{"compound": "Sn2GeSe6", "space_group": "P-31m", "system": "+1.2% biaxial strain in the (0001) plane", "method": "rev-vdW-DF2", "remark": "without LO-TO splitting", "highest-frequency Γ mode without LO–TO splitting [cm⁻¹]": 239}
{"compound": "Ge1 Sn1", "space_group": "I-4m2", "system": "+1.2% uniaxial strain along [110]", "method": "GFN1-xTB (tight binding)", "cell volume per atom [Å³ per atom]": 20.1}
{"compound": "Ga1 In1 O3", "space_group": "Cm", "system": "+1% uniaxial strain along [010]", "method": "GGA-PBE", "directionally averaged hole effective mass (harmonic mean) [m0]": 1.991}
{"compound": "Pt1 Te2", "space_group": "Pa-3", "method": "r²SCAN", "remark": "doubtful", "polycrystalline longitudinal sound velocity [km/s]": 3.744, "aggregate shear-wave velocity VS [km/s]": 1.808, "ΘD (elastic) [K]": 208.3}
{"compound": "Co1 Mo1 S2 Se2", "system": "two-dimensional (2D) nanosheet, +1.5% uniaxial strain in its plane, at right angles to a shortest lattice vector", "method": "GGA-PBE", "in-plane lateral strain [%]": -0.604}
{"compound": "BaPbHfZrO6", "space_group": "Pmmm", "method": "GGA-PBE", "remark": "doubtful", "average electron effective mass [m0]": 0.66}
{"compound": "Sc5Al2N7", "space_group": "R-3m", "method": "GGA-PBE", "formation energy per atom [eV/atom]": -1.65}
{"compound": "C6 Mo3 Ta2 W1", "space_group": "Cm", "system": "+4.5% uniaxial strain along [001]", "method": "GGA-PBE", "distance from Mo to its farthest first-shell neighbor [angstrom]": 2.517, "average strain perpendicular to the loading direction [%]": -1.089}
{"compound": "Bi4 Pb7 Se13", "space_group": "C2/m", "system": "-0.5% uniaxial strain along [100]", "method": "r2SCAN+rVV10", "average electron effective mass [m0]": 0.16}
{"compound": "Al3 Pt2", "space_group": "P-3m1", "method": "PET-OMat-S (machine-learned potential)", "formation energy per atom [eV/atom]": -1.00, "expt.": "formation enthalpy -475 kJ/mol (quoted from the de Boer and Pretorius compilations)"}
{"compound": "cubic RbPbBr3", "system": "on the lattice of CsPbBr3", "method": "WC", "calculated energy band gap [eV]": 1.46}
{"compound": "stranskiite (CuZn2As2O8)", "system": "+0.75% biaxial strain in the (010) plane", "method": "GGA-PBEsol", "magnetic moment per atom [μ_B/atom]": 0.08}
{"compound": "CsCl-type RuAl", "system": "+2% uniaxial strain along [111], other dimensions held", "method": "PET-OMAD-S (machine-learned potential)", "softest optical mode frequency at q = 0 (negative if unstable) [cm⁻¹]": 287.2}
{"compound": "As4 Ga1 In3", "space_group": "R3m", "system": "+1.6% biaxial strain in the (0001) plane, other dimensions held", "method": "LAK", "calculated smallest valence-to-conduction band gap at the same k-point [eV]": 0.268, "expt.": "unstrained As4 Ga1 In3 (alloy, F-43m): band gap 0.57 eV (13 K, photoluminescence)"}
{"compound": "Bi2 Se1 Te2", "system": "two-dimensional (2D) nanosheet, +1.5% biaxial strain in its plane", "method": "PBE+rVV10L", "CBM depth below vacuum [eV]": 4.81}
{"compound": "In2 O2 Te1", "space_group": "I4/mmm", "method": "r²SCAN", "cell volume per atom [Å³ per atom]": 17.7}
{"compound": "Cr6FeNi", "space_group": "Pm-3", "method": "GGA-PBEsol", "magnetic moment per atom [μ_B/atom]": 0.25}
{"compound": "Gd1 Ni2 Si2", "space_group": "I4/mmm", "method": "r2SCAN+rVV10", "density of states within about 0.2 eV of the Fermi energy [states/eV per atom]": 0.613, "spin polarization P close to the Fermi level [%]": -17.63, "maximum spin magnetic moment on a single atom [Bohr magnetons]": 6.825}
{"compound": "Pb2FeNbO6", "space_group": "Pmm2", "system": "on the lattice of Ba2FeNbO6", "method": "GGA-PBE", "average nearest-neighbor distance [angstrom]": 2.045, "mean Pb-site bond distance (CN = 12) [angstrom]": 2.927}
{"compound": "CsGeI3", "space_group": "R3m", "method": "PBEsol+D3(BJ)", "remark": "doubtful: this method may have relaxed the cell to another structure than the given one", "bulk elastic modulus [GPa]": 25}
{"compound": "Al1 Ga1 O3", "space_group": "Cm", "method": "mBJ", "directionally averaged hole effective mass (harmonic mean) [m0]": 4.088}
{"compound": "Ge1 Hf1 Mn1", "space_group": "P-62m", "system": "+1.5% uniaxial strain along [0001]", "method": "GGA-PBEsol", "remark": "doubtful", "spin polarization P close to the Fermi level [%]": -22.87, "maximum spin magnetic moment on a single atom [Bohr magnetons]": 2.153}
{"compound": "AgGaSeTe", "space_group": "P4/mmm", "method": "PET-OMAD-S (machine-learned potential)", "remark": "without LO-TO splitting", "highest-frequency Γ mode without LO–TO splitting [cm⁻¹]": 165}
{"compound": "Br2 Cs1 I2 Rb3", "space_group": "I4/mmm", "method": "LDA", "bulk elastic modulus [GPa]": 16}
{"compound": "layered perovskite Sr2RuO4", "space_group": "I4/mmm", "system": "-2.25% biaxial strain in the (001) plane", "method": "GGA-PBEsol", "(001) out-of-plane strain [%]": 1.267}
{"compound": "tetragonal AgInS2", "system": "-1% biaxial strain in the (110) plane", "method": "GGA-PBEsol", "cell volume per atom [Å³ per atom]": 23.6, "expt.": "unstrained AgInS2 (I-42d): volume 24.16 Å³/atom (diffraction)"}
{"compound": "rock-salt TmSb", "method": "GGA-PBEsol", "remark": "doubtful: the run may have ended in a false, metastable or unconverged electronic or spin state", "magnetic moment per atom [μ_B/atom]": 0.77}
{"compound": "cinnabar HgTe", "method": "HSE06@PBE", "calculated smallest valence-to-conduction band gap at the same k-point [eV]": 1.145, "expt.": "HgTe (zincblende, F-43m): band gap 0.0 eV (298 K, zero-gap, direct)"}
{"compound": "cubic elpasolite Cs2NaYF6", "method": "GGA-PBEsol", "remark": "without LO-TO splitting", "highest-frequency Γ mode without LO–TO splitting [cm⁻¹]": 468, "expt.": "highest zone-centre phonon 468 cm⁻¹"}
{"compound": "Ga2 Hf1", "space_group": "P6/mmm", "method": "GGA-PBE", "density of states within about 0.2 eV of the Fermi energy [states/eV per atom]": 0.378, "avg. Fermi velocity vF [10⁵ m/s]": 6.474, "intraband plasma frequency ωp (isotropic average) [eV]": 5.381, "intraband plasma frequency ωp (E ∥ ab) [eV]": 4.185, "bare c-axis plasma frequency ωp,c [eV]": 7.199, "mean ρ0 × λ over crystal directions [10⁻¹⁶ Ω m²]": 12.21}
{"compound": "Mn1 Ru3 Sn6", "space_group": "P-4c2", "method": "GGA-PBE", "magnetic moment per atom [μ_B/atom]": 0.00}
{"compound": "Hf1 La2 O6 Pb1", "space_group": "R-3", "method": "SevenNet-l3i5 (machine-learned potential)", "softest optical mode frequency at q = 0 (negative if unstable) [cm⁻¹]": 68.07}